First-principles data

Ge4SSe3 in Pm
functional: PBE0
calculated bandgap: 2.04 eV
experiment: GeS0.25Se0.75 (alloy, Pnma): band gap 1.27 eV (nanostructure, diffuse reflectance)